Simulation summary

crystal; symmetry; system; measured; functional; remark; result
YNiSi; I4_1md; Cu dopant on a Ni site, sublattice concentration 1/10; -; DFT (PBEsol); -; substitutional energy 0.45 eV
Sc5C; R-3m; P substituting for C, 1 in 4; -; DFT-LDA; doubtful: it includes the strain energy of another functional's geometry; substitutional energy -0.77 eV
Hg2Mg3SSe4; Cm; -; -; r²SCANh; -; calculated band gap Eg 1.03 eV
Zr6CuAs2 (10-10) surface; P-62m; 19.2 Å thick film; -; DFT (PBEsol); -; mean density of states in a window of roughly ±0.2 eV centred on EF 1.009 states/eV per atom
TiPd3 (100) surface; I4/mmm; 3.9 Å thick film; -; EAM (force field); -; γ_surf 1.61 J m⁻²
lithium metaplumbate (010) surface; C2/c; 13.9 Å thick film; -; TASK; -; CBM depth below vacuum 3.39 eV
alpha-zinc phosphide; P4_2/nmc; -; formation enthalpy = -173 kJ/mol (give or take 0.022, from black phosphorus, at 298 K, from electromotive forces of galvanic cells); BEEF-vdW; doubtful: it includes the strain energy of another functional's geometry; ΔEf -0.19 eV atom⁻¹
Zn3S2Se; P6_3mc; -; -; r²SCANh; -; "calculated largest eigenvalue gap in the neighborhood of the Fermi level 2.830 eV; calculated ε(lowest unoccupied) − ε(highest occupied) 2.830 eV"
Mn2Fe3Pd3Ni2 (110) surface; P4mm; 3.8 Å thick film; -; DFT (PBEsol); not the ground state; magnetization M 2.01 μ_B/atom
La2BiS; R-3m; -; -; hybrid DFT (HSE06); -; "mean density of states in a window of roughly ±0.2 eV centred on EF 0.402 states/eV per atom; ⟨vF⟩ 5.755 10⁵ m/s"
Ag2HgBr4; I-4; -; -; hybrid DFT (HSE06); -; "C44 5.48 GPa; Hill-averaged Poisson ratio 0.312; vL (polycrystal) 1.684 km/s; vt (polycrystal) 0.881 km/s; elastic Debye temperature θD 90.79 K"
YNbAsO (100) surface; P4/nmm; 9.8 Å thick film; -; DFT (r2SCAN); -; γ_surf 1.62 J m⁻²